Simulation summary

[PBEsol] strontium carbonate in R3m, no. 160: electron effective mass = 0.82 m_e
[PBEsol] Ge4Sn2S4TeSe in Cm: lattice constant a = 21.09 Å, lattice constant b = 3.944 Å, lattice constant c = 6.810 Å, density = 5.339 g/cm³, mean distance to the nearest neighbour = 2.663 Å, β of the conventional cell = 108.6 °
[PBEsol] chalcostibite copper antimony disulphide, (100) in-plane biaxial strain of -2.4%: volume = 19 Å³/atom [experiment: unstrained CuSbS2 (Pnma): volume = 20.70 Å³/atom (diffraction)]
[CAM-B3LYP] Zn2C3 in C2/m, no. 12 (remark: doubtful): computed smallest direct gap = 4.647 eV
[r2SCAN+SOC] GaAl3AsBi3 in P3m1, no. 156: formation energy = 0.0 eV/atom
[PBEsol] GaRuSr2 in R3m, no. 160, pressurized to 3 GPa: volume = 29 Å³/atom
[r2SCAN] BeZn3Te4 in P-43m, -0.75% biaxial strain in the (111) plane: volume = 27 Å³/atom
[HSE06] Cu4TiMg in Cmmm, no. 65: lowest optical phonon at the zone centre (negative if imaginary) = 42.46 cm⁻¹